PBEsol run on Cs2TiF6 [Fm-3m] finished: volume = 20 Å³/atom; vs expt.: Cs2TiF6 (P-3m1): volume 18.59 Å³/atom (295 K, diffraction)